Calculated properties

We ran PBE+D3(BJ) on In substituting for Sn in a sheet of SnZnS2 (11.1% In) (remark: doubtful) and found that its ionization potential is 5.37 eV. When a 2D sheet of Ga₄Te₂SeS is calculated with PBE0@PBE (remark: doubtful), the electron affinity is 3.37 eV. We ran r2SCAN+D3(BJ) on a 2D sheet of Bi2Te3-type diindium tritelluride (1 layer) and found that its density of states within about 0.2 eV of the Fermi level is 0.321 states/eV per atom. When Ta incorporated on the Zr sublattice in cubic Laves phase ZrV₂ (1 in 8) is calculated with SCAN (remark: doubtful), the density of states within about 0.4 eV of the Fermi level is 1.661 states/eV per atom. We ran MACE-MPA-0 (machine-learned potential) on the (112̄0) rhombohedral Hg₄ZnS₅ surface (#160) (6.2 Å film) and found that its surface energy is 0.20 J/m². When a 2D sheet of monoclinic WMoSe₄ (#12) (2 layers) is calculated with LDA, the electron affinity is 4.21 eV. We ran GGA-PBEsol on the (1 0 0) orthorhombic Ti₂SeS surface (#44) (8.2 Å film) and found that its work function is 3.75 eV. When monoclinic Cs₅RbAu₂Ge₈ (#6) is calculated with MACE-MPA-0 (machine-learned potential), the volume is 37.3 Å³ per atom. We ran GGA-PBE on the (100) surface of YSc4N5 (C2/m) (9.3 Å film) and found that its ionization potential is 3.75 eV. When a neutral Se-on-S antisite in Cd2SSe (R-3m) (28-atom cell) is calculated with GGA-PBEsol, the density of states within about 0.4 eV of the Fermi level is 0.130 states/eV per atom. When Al incorporated on the Zn sublattice (6-fold site) in hexagonal CaZn₅ (#191) (10% Al) is calculated with r²SCAN (remark: doubtful), the density of states within about 0.4 eV of the Fermi level is 0.298 states/eV per atom. We ran HSE06 on In incorporated on the Ge sublattice (site 3 of 5) in trigonal Ge₅Si (#164) (10% In) and found that its theoretical gap between filled and empty levels is 0.000 eV. When the (0001) trigonal stannic oxide surface (#152) (6.4 Å film) is calculated with HSE06@PBE, the electron affinity is 6.48 eV. Experimentally, SnO2 (P42/mnm) has an electron affinity of 4.8 eV. When the (1 1 0) CsCl-type ruthenium monosilicide surface (#221) (8.2 Å film) is calculated with r²SCAN, the work function is 4.92 eV. We ran LDA on the (112̄0) trigonal lanthanum yttrium oxide surface (#164) (3.8 Å film) and found that its surface energy is 1.20 J/m². When the (112̄0) rhombohedral Si₂GeSn surface (#160) (6.1 Å film, hydrogen-capped) is calculated with PET-OMAD-S (machine-learned potential), the surface energy relative to the bulk and H2 molecules is 0.166 J/m². We ran HSE06 on a neutral Al-on-P antisite defect (site 1 of 2) in tetragonal Al₅P₃As₂ (#119) (50-atom cell) and found that its theoretical widest gap near the Fermi level is 0.780 eV, its theoretical gap between filled and empty levels is 0.780 eV, its net spin moment of the cell is 2 μB and its largest spin moment on one atom is 0.171 μB. We ran RPBE on the (010) surface of W2C (Pbcn) (6.0 Å film) (remark: doubtful: it includes the strain energy of another functional's geometry) and found that its surface energy is 3.16 J/m². When substitutional In (site 2 of 2) in 4H-germanium (12.5% In) is calculated with r²SCAN (remark: doubtful), the net spin moment of the cell is 0.165 μB and the largest spin moment on one atom is 0.035 μB. We ran GGA-PBEsol on L12 CoNi₃ and found that its density of states within about 0.4 eV of the Fermi level is 1.388 states/eV per atom, its spin polarisation near the Fermi level is -72.68 % and its largest spin moment on one atom is 1.676 μB. Measurements on CoNi3 (Fm-3m) find an ordered moment of 1.9 μB (for Co, neutron diffraction). When the (11-20) surface of CdHgSTe (P3m1) (6.7 Å film) is calculated with r2SCAN+D4 (remark: doubtful: it includes the strain energy of another functional's geometry), the surface energy is 0.25 J/m². We ran GGA-PBEsol on the (1 0 0) tetragonal strontium hafnate surface (#140) (11.4 Å film) and found that its ionization potential is 6.06 eV. We ran GGA-PBE on N incorporated on the O sublattice in tetragonal BaTi₂As₂O (#123) (1 in 4) and found that its lattice constant a is 4.070 Å, its lattice constant c is 7.338 Å, its mean distance from the doped site to its 4 nearest neighbours is 2.002 Å and its change in volume per atom is -0.284 %. When the (11-20) surface of Al2PAs (R3m) (17.8 Å film) is calculated with revPBE, the ionization potential is 5.39 eV. We ran LAK on the (010) surface of demicheleite-(I) (BiSI) (Pnma) (8.4 Å film) (remark: doubtful: it includes the strain energy of another functional's geometry) and found that its surface energy is 0.24 J/m². When Ga3AlAs4 (Cm) is calculated with AM05 (remark: doubtful: it includes the strain energy of another functional's geometry), the formation energy is -0.36 eV per atom. When Co incorporated on the Pd sublattice in cubic LiPdGa₂ (#225) (1 in 8) is calculated with r²SCAN (remark: doubtful: it includes the strain energy of another functional's geometry), the substitution energy is 1.13 eV. We ran GGA-PBE on tetragonal barium disilicide (#141) and found that its volume is 25.9 Å³ per atom. Measurements on BaSi2 (P-3m1) find a volume of 25.20 Å³/atom (diffraction). When tetragonal Ta₅NbSb₂ (#115) is calculated with LAK, the theoretical band gap is 0.00 eV. When the (010) surface of WMo (Cmmm) (4.5 Å film) is calculated with PBE+rVV10L, the theoretical band gap is 0.00 eV. We ran PET-OMAD-S (machine-learned potential) on monoclinic Y₉Sc₂InN₁₂ (#12) and found that its transverse speed of sound in a polycrystal is 4.407 km/s and its elastic Debye temperature is 608.1 K. When HfZr3O8 (P-4m2) is calculated with r²SCAN, the theoretical widest gap near the Fermi level is 4.677 eV and the theoretical gap between filled and empty levels is 4.677 eV.